DFT results

HSEsol run on Cu2GeTeSe2 (Cmc21) finished: onset of strong absorption (10 per μm) = 1.529 eV, reflectance at 589 nm = 35.01 %, refractive index at 589 nm = 3.276, extinction coefficient at 589 nm = 1.370, refractive index at 193 nm = 2.302, extinction coefficient at 193 nm = 1.912
MACE-MPA-0 (machine-learned potential) run on Co2FeMnGe2 (Pmc21), 1/1 SL finished: energy of formation = -0.17 eV/atom
PBEsol run on Al3CuPtRu (Cmmm), 2/2 SL finished: energy of formation = -0.66 eV/atom
r2SCAN run on Nb2MoRu4Ag (P4/mmm) finished: density of states within about 0.4 eV of the Fermi level = 0.768 states/eV per atom
HSE06 run on BiLaLiNaSe4 (Pm), 2/2 SL finished: density = 5.466 g/cm³, mean distance to the nearest neighbour = 2.933 Å, lattice constant a = 7.215 Å, lattice constant b = 4.237 Å, lattice constant c = 13.95 Å, β of the conventional cell = 98.88 °
PBEsol run on NiCoHf2 (P21/m) finished: energy of formation = -0.49 eV/atom
PBEsol run on InAuHf2 (I4/mmm) finished: energy of formation = -0.36 eV/atom
r2SCAN+D3(BJ) run on SnZrS2Te2 (Cm) finished: energy of formation = -0.86 eV/atom
r2SCAN run on GaAu2Mg (P63/mmc) finished: energy of formation = -0.45 eV/atom
PET-OMAD-S (machine-learned potential) run on Ir3Hf2 (I4/mmm) finished: volume = 16.7 Å³/atom
HSE06 run on HfSnTe4 (P3m1), 1 + 1 superlattice finished: density of states within about 0.4 eV of the Fermi level = 0.205 states/eV per atom
HSE06 run on InScTe2 (P-3m1), 1/1 SL finished: theoretical band gap = 0.00 eV
r2SCAN run on ordered CuCNSe0.5S0.5 (Pc), 2/2 SL finished: hole mass (harmonic mean over directions) = 0.625 m_e
LDA run on Ni4Ti (R-3m) finished: density of states within about 0.4 eV of the Fermi level = 1.479 states/eV per atom, spin polarisation near the Fermi level = -30.94 %, largest spin moment on one atom = 0.518 μB
PBEsol run on CaCdO2 (P4/mmm), 3 + 3 superlattice finished: theoretical band gap = 0.79 eV; vs observed: Cd0.5Ca0.5O (alloy, Fm-3m): optical gap = 2.83 eV
r2SCAN run on VErS4 (I41/amd) finished: theoretical band gap = 0.00 eV
GAM run on ordered Mo0.5W0.5Pt2Pd2 (P21/m), 2/2 SL (remark: doubtful: it includes the strain energy of another functional's geometry) finished: energy of formation = -0.08 eV/atom
RPA@r2SCAN run on SnAlBaH (P3m1) finished: energy of formation = -0.62 eV/atom
r2SCAN run on AlAu2Mg (P63/mmc) finished: density of states within about 0.4 eV of the Fermi level = 0.205 states/eV per atom
WC run on HfRbCsF4Br2 (P2/m), 2/2 SL (remark: doubtful: it includes the strain energy of another functional's geometry) finished: energy of formation = -3.04 eV/atom
RPA@r2SCAN run on tetragonal Mo2B (I4/mcm) finished: energy of formation = -0.33 eV/atom; vs observed: formation enthalpy = -106.8 kJ/mol (tetragonal)
PET-OMAD-S (machine-learned potential) run on LaAlTeSe (Pm), 3 + 3 superlattice finished: shear modulus (Hill average) = 27.68 GPa, Young's modulus (Hill average) = 70.47 GPa, Poisson's ratio (Hill average) = 0.273, longitudinal speed of sound in a polycrystal = 3.894 km/s, transverse speed of sound in a polycrystal = 2.177 km/s, elastic Debye temperature = 242.1 K
PBEsol run on Zn2In2As2SeS (Pm), 2 + 2 superlattice finished: volume = 24.7 Å³/atom
PBEsol+DMFT run on GaNiSc (Imma) finished: theoretical band gap = 0.00 eV
PBEsol+D3(BJ) run on GaTeSiAs, nanosheet, parallel-stacked bilayer, Te on top of Te (remark: doubtful) finished: ionization energy = 4.93 eV
MACE-MPA-0 (machine-learned potential) run on Al4RhPd (P4/nmm), 2/2 SL finished: shear modulus (Hill average) = 35.06 GPa, Young's modulus (Hill average) = 95.12 GPa, Poisson's ratio (Hill average) = 0.356, longitudinal speed of sound in a polycrystal = 5.531 km/s, transverse speed of sound in a polycrystal = 2.612 km/s, elastic Debye temperature = 339.8 K
optPBE-vdW run on Pt4La (I4/mmm) finished: energy of formation = -0.58 eV/atom
PBEsol run on Ni4Si (I4/m) finished: energy of formation = -0.38 eV/atom
SevenNet-l3i5 (machine-learned potential) run on GaCoRhMn (F-43m) finished: volume = 13.0 Å³/atom
PBEsol run on In2PdNiPt2Y2 (P3m1), 1/1 SL finished: volume = 19.1 Å³/atom
PBEsol run on Ca2Ag3Ga (R-3m) finished: volume = 20.7 Å³/atom
r2SCAN run on B1 MnO (remark: not the ground state) finished: density = 5.340 g/cm³, mean distance to the nearest neighbour = 2.226 Å, lattice constant a = 4.452 Å, mean distance from Mn to its 6 nearest neighbours = 2.226 Å; vs observed: density = 5.46 g/cm³ (298 K), a = 4.44 Å (fcc lattice)